In2Al2NPAs2 [Amm2] by DFT-PBEsol -> mean atomic volume 21 Å³ per atom
Sb4Se4TeS [P2/m], -1% biaxial strain in the (001) plane by MACE-MPA-0+D3(BJ) (machine-learned potential) (remark: without LO-TO splitting) -> highest Γ-point phonon frequency 211 cm-1
Ca2NI [P63/mmc], +3% biaxial strain in the (10-10) plane, other dimensions held by DFT-PBEsol -> elastic strain energy 15.05 meV per atom, average in-plane stress (σxx + σyy)/2 (tensile > 0) 3.390 GPa
In3B2NAs4 [R3m] by DFT-PBEsol -> average DOS within approximately ±0.2 eV of the Fermi level 0.225 states/eV per atom
LuLaMgSiO6 [R3] by DD-r²SCANH -> computed energy band gap 7.9 eV
ζ′-SnAu5 by DFT-r2SCAN -> lowest ω_opt(Γ) (< 0 if imaginary) 33.80 cm-1
GeSiC [P3m1], at 1.5 GPa by HSE12s+SOC -> average DOS within approximately ±0.2 eV of the Fermi level 0.153 states/eV per atom
tetragonal perovskite strontium hafnium oxide, +3% biaxial strain in the (001) plane by optB88-vdW -> elastic strain energy 21.88 meV per atom, average in-plane stress (σxx + σyy)/2 (tensile > 0) 8.434 GPa
RbCsHOCl [P1] by HISS -> computed energy band gap 5.5 eV
ZnCd6Te7 [R3m] by DFT-PBEsol -> electron band mass 0.06 m_0
TlAgTe [P4/nmm] by DFT-PBEsol -> mean atomic volume 28 Å³ per atom [experiment: TlAgTe (Pnma): volume = 27.63 Å³/atom (diffraction)]
pyrite-type cadmium peroxide, -2.4% biaxial strain in the (110) plane by DFT-PBEsol -> lowest ω_opt(Γ) (< 0 if imaginary) 73.15 cm-1, average electronic part of the relative permittivity 4.546, mean long-wavelength refractive index 2.132
Co6Zn3Sn2Pb [Immm] by DFT-r2SCAN -> formation energy 0.2 eV/atom
Co4Fe3Ge [P4/mmm], at 4 GPa by r²SCAN+rVV10 -> computed energy band gap 0.0 eV
In2ScSbTe6 [Pm] by r²SCAN+rVV10 (remark: doubtful) -> harmonic mean of the directional hole effective masses 0.267 m_0
MoNbTiGe [P4mm] by MS0 -> average DOS within approximately ±0.2 eV of the Fermi level 0.705 states/eV per atom, average Fermi velocity 3.532 10⁵ m/s
In2CuNb [P4/mmm] by DFT (LDA) -> formation energy 0.0 eV/atom
CdMg2P2 [P3m1] by DFT-PBEsol -> harmonic mean of the directional hole effective masses 0.329 m_0, Voigt–Reuss–Hill shear modulus 28.03 GPa, Young's modulus (Voigt–Reuss–Hill average) 73.61 GPa, c11 115.5 GPa, c12 56.58 GPa
Y2SbO2 [I4/mmm] by DFT-PBEsol -> average DOS within approximately ±0.2 eV of the Fermi level 0.130 states/eV per atom, orientationally averaged unscreened plasma frequency 4.681 eV, free-carrier plasma energy in the ab plane 5.728 eV, c-axis Drude plasma frequency 0.359 eV, ρ0λ averaged over transport directions 24.81 10⁻¹⁶ Ω m², in-plane ρλ product 16.58 10⁻¹⁶ Ω m²
Al2FeMn [P4/mmm], +2% biaxial strain in the (100) plane, other dimensions held by DFT-HSE06 -> average DOS within approximately ±0.2 eV of the Fermi level 0.328 states/eV per atom, spin polarisation of the electronic states near the Fermi level -39.96 %, largest atomic spin magnetic moment 3.706 μ_B, elastic strain energy -13.46 meV per atom, average in-plane stress (σxx + σyy)/2 (tensile > 0) -0.277 GPa
AgPdZr4 [I422] by PET-OMAD-S (machine-learned potential) -> c11 127.5 GPa, c12 112.9 GPa, c13 91.93 GPa, c33 174.4 GPa, c44 28.37 GPa
B4P3N [Imm2] by AFQMC -> atomisation energy per atom 5.082 eV/atom
InSc2LuN [P4/mmm] by DFT-PBEsol -> intrinsic resistivity at 300 K 21 μΩ cm
RhW4 [I4/m] by MS-PBEl -> average DOS within approximately ±0.2 eV of the Fermi level 1.037 states/eV per atom
InPdIr [C2/m] by DFT-HSE06 -> mean atomic volume 16 Å³ per atom
hexagonal diamond elemental tin by DFT-r2SCAN -> lowest ω_opt(Γ) (< 0 if imaginary) 30.72 cm-1
Ge3S5Te [P31m] by rVV10 -> bulk modulus K 39 GPa
In6P4SbAs [Cm] by DFT-PBEsol -> aggregate compressional wave velocity VP 4.340 km/s, aggregate shear-wave velocity VS 2.343 km/s, θD from elastic constants 258.7 K
PdSr2 [I4/mmm] by DFT (LDA) -> formation energy -0.4 eV/atom
ordered Zr1.5Hf0.5N [Amm2] by DFT-PBEsol -> average DOS within approximately ±0.2 eV of the Fermi level 0.487 states/eV per atom, orientationally averaged unscreened plasma frequency 4.015 eV, ρ0λ averaged over transport directions 14.22 10⁻¹⁶ Ω m²
Zn4STe3 [P3m1] by r²SCAN+D3(BJ) -> mean atomic volume 26 Å³ per atom
Ga7InSe6S2 [P3m1], at 2 GPa by r²SCAN+D3(BJ) -> volume change -5.518 %